First-principles data

Crystal & Space group & System & Theory & Remark & Result & lab value \\
\hline
Ni7Ru3 & No. 12 & - & DFT-PBEsol & - & lowest zone-center optical phonon frequency (negative if imaginary) 112.5 cm^-1 & - \\
B-type Sc2O3 & - & at p = 3 GPa & HSE12s & - & volume 10.8 A^3/atom & Sc2O3 (Ia-3) at ambient pressure: volume = 11.80 Å³/atom (diffraction) \\
ordered NbSe0.75S1.25 & No. 156 & - & HISS & doubtful: it includes the strain energy of another functional's geometry & relative energy vs. the Cm ordering with 58% heteroatomic pairs 3.531 meV per atom & - \\
SnCsI2Br & No. 47 & initial structure: P21/m & DFT-r2SCAN & - & E_form -1.25 eV per atom & - \\
PtIrCoTi & No. 93 & - & DFT-r2SCAN & - & electronic density of states near the Fermi level (within about 0.4 eV) 0.664 states/eV per atom; electron spin polarization in an energy window around E_F -33.08 %; largest atomic spin magnetic moment 1.921 μB & - \\
SnNiCaGe2 & No. 107 & - & rMS-RPBEl & doubtful: it includes the strain energy of another functional's geometry & E_form -0.40 eV per atom & - \\
IrRe3 & No. 221 & constrained to the Mn3Ir lattice & DFT-r2SCAN & - & bulk elastic modulus 337 GPa & - \\
Pb3O4 & No. 135 & biaxially strained by +1% in the (100) plane & DFT-r2SCAN & - & average electron effective mass 0.39 m₀ & - \\
Sn4Ca2Ba & No. 71 & - & DFT-HSE06 & - & calculated E_g 0.00 eV & - \\
Al2PdPtLa & No. 129 & - & MS-PBEl & - & electronic density of states near the Fermi level (within about 0.2 eV) 0.748 states/eV per atom & - \\
Hf2FeNi9 & P4/mmm & - & DFT-r2SCAN & - & ρ_calc 10.82 g/cm³; mean nearest-neighbour distance 2.526 Å; lattice constant a 3.651 Å; c-axis length 10.83 Å; ⟨d⟩ from the Hf site to its 12 NNs 2.605 Å & - \\
Cs3TaO4 & I-42m & - & MN15-L & - & average electron effective mass 0.54 m₀ & - \\
Ag3Cu3Ti2 & No. 25 & biaxially strained by +2.4% in the (001) plane & OFR2 & - & electronic density of states near the Fermi level (within about 0.2 eV) 0.709 states/eV per atom & - \\
AlGaCo2Ir2Hf2 & No. 115 & biaxially strained by -2.4% in the (001) plane & DFT-r2SCAN & - & electronic density of states near the Fermi level (within about 0.2 eV) 0.256 states/eV per atom; electron spin polarization in an energy window around E_F 98.12 %; largest atomic spin magnetic moment 1.235 μB & - \\
MgHg2SSe2 & No. 164 & - & DFT-HSE06 & - & calculated E_g 0.00 eV & - \\
Fe3YBa2O8 & No. 123 & biaxially strained by -1.5% in the (100) plane & DFT-PBEsol & doubtful & strain energy 4.642 meV per atom; average of the two in-plane principal stresses (tension taken as positive) -3.970 GPa & - \\
InScLa2O6 & No. 14 & at p = 3 GPa & DFT-PBEsol & - & volume 13.3 A^3/atom & - \\
K2NiF4-type Ca2GeO4 & - & - & DD-RSH-CAM & - & strong-absorption onset (α = 10 μm⁻¹) 7.763 eV; R at 589 nm 7.794 %; RI at 589 nm 1.775; imaginary refractive index (589 nm) 0.000; RI at 193 nm 1.987; imaginary refractive index (193 nm) 0.000 & - \\
ordered PbS0.5Te0.5 & No. 65 & - & r2SCAN+rVV10 & doubtful: it includes the strain energy of another functional's geometry & E_form -0.59 eV per atom & - \\
Ru6AgPt & No. 123 & - & DFT-PBEsol & - & lowest zone-center optical phonon frequency (negative if imaginary) 114.4 cm^-1 & - \\
Co7W & No. 225 & biaxially strained by -1% in the (001) plane & v2-sregTM & - & electronic density of states near the Fermi level (within about 0.2 eV) 0.827 states/eV per atom; electron spin polarization in an energy window around E_F -68.27 %; largest atomic spin magnetic moment 2.016 μB & - \\
ZnSr2BaTe4 & No. 10 & - & optB88-vdW & - & hole effective mass (harmonic mean over directions) 0.273 m₀ & - \\
AlB3N3P & No. 187 & - & DFT (LDA) & - & calculated direct gap E_g,dir 0.742 eV & - \\
Re5Si & No. 65 & constrained to the Re5Ga lattice & DFT-PBEsol & - & calculated E_g 0.00 eV & - \\